Calculated properties

Calculations on PdPbO₂ (space group Imma, No. 74) with DFT-r2SCAN yield a mean atomic volume of 15.2 Å³ per atom. In experiments on it, the volume is 15.05 Å³/atom (diffraction).

Calculations on TaCoTe (space group P4/nmm, No. 129) with r²SCAN+rVV10 yield a mean atomic volume of 19.8 Å³ per atom.

Calculations on NbKS₂ (space group P6₃/mmc, No. 194) with HSE06+D3 yield a mean atomic volume of 18.9 Å³ per atom. Experimentally, it has a volume of 19.65 Å³/atom (diffraction).

Calculations on W₃MgH₅ (space group R3m, No. 160) with DFT-r2SCAN yield a mean atomic volume of 8.6 Å³ per atom.